First-principles data

With optB88-vdW, we obtain for elemental selenium (space group P3₁21, no. 152) (-1% uniaxial strain parallel to [0001]) (remark: without LO-TO splitting) an ω_max(Γ) of 200 cm^-1. In experiments on unstrained Se (trigonal, P3121), the highest zone-centre phonon is 233 cm⁻¹ (vibrational spectroscopy).
With GGA-PBEsol, we obtain for Mg2HfO4 (space group Imma) a cell volume per atom of 12 Å^3/atom.
With PET-OMat-S (machine-learned potential), we obtain for B₂NP (space group P3m1, no. 156) a lowest optical phonon frequency at Γ (imaginary shown as negative) of 265.6 cm^-1.
Calculations on WMoS₂Se₂ (space group Pm, no. 6) (+3% biaxial strain parallel to (001)) with MACE-MPA-0+D3(BJ) (machine-learned potential) yield a strain-induced change in total energy of 25.20 meV per atom and an average in-plane stress (tensile positive) of 6.673 GPa.
Calculations on ordered AlSe₀.₅S₀.₅ (space group P6̄m2, no. 187) with PBE+D3(BJ) yield a hole eff. mass (directional harmonic avg.) of 0.508 m₀.
With GGA-PBEsol, we obtain for rutile vanadium(IV) oxide a ρ of 4.774 g cm⁻³, an avg. NN distance rNN of 1.905 Å, a cell parameter a of 4.537 Å, a cell length c of 2.803 Å and an avg. NN distance at the V site (6 neighbors) of 1.909 Å. In experiments on it, the density is 4.65 g/cm³ (tetragonal, theoretical density) and a = 4.555, c = 2.851 Å (rutile, metallic phase, above 340 K transition).
With HSE06@PBE, we obtain for a sheet of W2Se3S (remark: doubtful) an E_vac − E_CBM of 3.3 eV.
Calculations on β-gallium sesquioxide (space group C2/m, no. 12) (+1% uniaxial strain parallel to [010]) with GGA-PBEsol yield a strain-induced change in total energy of 0.786 meV per atom and a uniaxial stress σ (positive in tension) of 2.562 GPa.